Calculated properties

PBE+D3(BJ) gives CNH6F in R3m a unit-cell parameter a of 4.388 Å, a unit-cell parameter c of 13.41 Å, a mass per unit volume of 1.137 g/cm^3, a mean nearest-neighbour (NN) spacing of 1.135 Å and an average interlayer spacing of 4.472 Å.

PBEsol predicts that Nb2SrBa3O9 in P-3m1 has a unit-cell parameter a of 5.914 Å and a unit-cell parameter c of 7.658 Å.

PBEsol predicts that the Ge_V defect in BVS4 in I-4 (1 in 5) has a unit-cell parameter a of 5.060 Å, a unit-cell parameter c of 9.014 Å, an average distance from the dopant site to its 4 nearest neighbors of 2.248 Å and a ΔV_atom/V_atom of -0.648 %.

PBE predicts that MgCdS2 in P3m1 has a unit-cell parameter a of 4.118 Å, a unit-cell parameter c of 6.663 Å, a mass per unit volume of 3.409 g/cm^3, a mean nearest-neighbour (NN) spacing of 2.493 Å and a shortest interatomic contact of 2.471 Å.

PBEsol predicts that the Cl_O defect (next to 1 Ti and 2 Zr) in TiZrO4 in Pmc21 (1 in 16) has a unit-cell parameter a of 3.800 Å, a unit-cell parameter b of 9.551 Å, a unit-cell parameter c of 6.003 Å, an average distance from the dopant site to its 3 nearest neighbors of 2.712 Å and a ΔV_atom/V_atom of -1.360 %.

r²SCAN+D3(BJ) predicts that the Ga_Sn defect in SnZrSe4 in P-3m1 (1 in 4) has a unit-cell parameter a of 3.777 Å, a unit-cell parameter c of 12.27 Å, an average distance from the dopant site to its 6 nearest neighbors of 2.625 Å and a ΔV_atom/V_atom of -2.482 %.

PBE predicts that CuPt-type GaInAs2 (under +0.8% of biaxial strain in the (0001) plane ({111} on the underlying cubic axes)) has a unit-cell parameter a of 4.257 Å and a unit-cell parameter c of 20.66 Å.

PBEsol predicts that NbTa2C3 in P-3m1 has a unit-cell parameter a of 3.144 Å and a unit-cell parameter c of 7.695 Å.

PBEsol predicts that LaCrO3 in R-3c has a unit-cell parameter a of 5.478 Å and a unit-cell parameter c of 13.12 Å. Experiment gives it a = 5.53, c = 13.354 Å (diffraction).

PBE+D3(BJ) gives the Sb_Te defect in ReMoS3Te in P3m1 (1 in 4) a unit-cell parameter a of 3.185 Å, a unit-cell parameter c of 12.62 Å, an average distance from the dopant site to its 3 nearest neighbors of 2.797 Å and a ΔV_atom/V_atom of 0.046 %.

PBEsol predicts that the Mn_Pt defect in Ni4Pd3Pt2Fe3 in P2/m (1 in 4) has a unit-cell parameter a of 5.246 Å, a unit-cell parameter b of 3.656 Å, a unit-cell parameter c of 8.276 Å, an average distance from the dopant site to its 12 nearest neighbors of 2.595 Å and a ΔV_atom/V_atom of -0.915 %.

PBEsol gives Ga3AlO6 in R3 a unit-cell parameter a of 4.948 Å and a unit-cell parameter c of 13.34 Å.

PBEsol gives MgH2 in Imma a unit-cell parameter a of 3.827 Å, a unit-cell parameter b of 6.197 Å and a unit-cell parameter c of 8.458 Å.

r²SCAN+D3(BJ) predicts that P substituting for Se (site 3 of 5) in Pt3TeSe5 in P3m1 (5% P) has a unit-cell parameter a of 3.783 Å, a unit-cell parameter c of 15.45 Å, an average distance from the dopant site to its 3 nearest neighbors of 2.419 Å and a ΔV_atom/V_atom of -0.741 %.

PBE gives Pb2Si3C5 in C2 a unit-cell parameter a of 10.46 Å, a unit-cell parameter b of 4.750 Å and a unit-cell parameter c of 7.418 Å.

rev-vdW-DF2 predicts that Bi2SbGaTe6 in Cm has a unit-cell parameter a of 20.49 Å, a unit-cell parameter b of 4.287 Å, a unit-cell parameter c of 7.489 Å, a mass per unit volume of 7.014 g/cm^3, a mean nearest-neighbour (NN) spacing of 2.961 Å and a conventional-cell β of 98.37 deg.

PBE predicts that the Al_Pt defect in PtMgO2 in R-3m (1 in 7) has a unit-cell parameter a of 3.022 Å, a unit-cell parameter c of 18.01 Å, an average distance from the dopant site to its 2 nearest neighbors of 1.738 Å and a ΔV_atom/V_atom of 1.738 %.

r2SCAN predicts that the As_N defect (site 2 of 4) in AlGa5N6 in R3 (1 in 24) has a unit-cell parameter a of 5.553 Å, a unit-cell parameter c of 15.66 Å, an average distance from the dopant site to its 4 nearest neighbors of 2.261 Å and a ΔV_atom/V_atom of 3.185 %.

PBE gives the Cd_Al defect in Al2YLaO6 in Imm2 (1 in 8) a unit-cell parameter a of 5.397 Å, a unit-cell parameter b of 7.713 Å, a unit-cell parameter c of 5.428 Å, an average distance from the dopant site to its 6 nearest neighbors of 2.168 Å and a ΔV_atom/V_atom of 4.447 %.

PBEsol predicts that wurtzite HgS has a unit-cell parameter a of 4.167 Å, a unit-cell parameter c of 6.795 Å, a mass per unit volume of 7.564 g/cm^3, a mean nearest-neighbour (NN) spacing of 2.547 Å and a shortest interatomic contact of 2.547 Å. Experiment gives HgS (cinnabar, P3121) a density of 8.2 g/cm³ (calculated from cell data, X-ray cell).

PBEsol gives Al2Cu4Pt in R3m a unit-cell parameter a of 2.698 Å and a unit-cell parameter c of 43.52 Å.

PBE+D3(BJ) gives Ga2SeS in P-6m2 a unit-cell parameter a of 3.697 Å and a unit-cell parameter c of 15.62 Å.

PBE+D3(BJ) predicts that I substituting for Se (next to 3 Sn) in ZrSn3Se8 in P-3m1 (1 in 24) has a unit-cell parameter a of 7.675 Å, a unit-cell parameter c of 6.106 Å, an average distance from the dopant site to its 3 nearest neighbors of 3.039 Å and a ΔV_atom/V_atom of 2.818 %.

PBEsol gives the Pb_In defect (next to 1 As and 3 Sb) in In3AsSb2 in P3m1 (1 in 12) a unit-cell parameter a of 4.521 Å, a unit-cell parameter c of 11.09 Å, an average distance from the dopant site to its 4 nearest neighbors of 2.870 Å and a ΔV_atom/V_atom of 1.756 %.

PBE+D3(BJ) predicts that the Sb_Mo defect in MoWSe4 in P-6m2 (under +2.4% of biaxial strain in the (0001) plane, 1 in 4) has a unit-cell parameter a of 3.358 Å, a unit-cell parameter c of 12.63 Å, an average distance from the dopant site to its 6 nearest neighbors of 2.672 Å and a ΔV_atom/V_atom of -0.167 %.

PBE+D3(BJ) predicts that the P_Se defect (site 1 of 4) in MoWS2Se2 in P3m1 (1 in 16) has a unit-cell parameter a of 3.215 Å, a unit-cell parameter c of 24.66 Å, an average distance from the dopant site to its 3 nearest neighbors of 2.421 Å and a ΔV_atom/V_atom of -0.752 %.

PBEsol predicts that CdGeP2 in R3m has a unit-cell parameter a of 4.008 Å and a unit-cell parameter c of 19.59 Å.

r2SCAN predicts that NbTiGe4 in F222 has a unit-cell parameter a of 5.025 Å, a unit-cell parameter b of 8.684 Å and a unit-cell parameter c of 8.812 Å.

PBE predicts that Li3PS4 in I-42m has a unit-cell parameter a of 5.594 Å, a unit-cell parameter c of 10.22 Å, a mass per unit volume of 1.869 g/cm^3, a mean nearest-neighbour (NN) spacing of 2.218 Å and a shortest interatomic contact of 2.070 Å.

PBEsol gives P substituting for Ge (site 1 of 3) in SiGe in P3m1 (1 in 12) a unit-cell parameter a of 3.918 Å, a unit-cell parameter c of 9.472 Å, an average distance from the dopant site to its 4 nearest neighbors of 2.344 Å and a ΔV_atom/V_atom of -1.378 %.

r2SCAN predicts that the Al_Sn defect in vacancy-ordered double perovskite SnRb2Cl6 (1 in 4) has a unit-cell parameter a of 10.12 Å, an average distance from the dopant site to its 6 nearest neighbors of 2.318 Å and a ΔV_atom/V_atom of -1.760 %.

PBE gives the As_Te defect (site 1 of 2) in CdCu2GeTe4 in C2 (under +0.75% of biaxial strain in the (110) plane, 1 in 20) a unit-cell parameter a of 8.628 Å, a unit-cell parameter b of 12.50 Å, a unit-cell parameter c of 6.164 Å, an average distance from the dopant site to its 4 nearest neighbors of 2.485 Å and a ΔV_atom/V_atom of -0.837 %.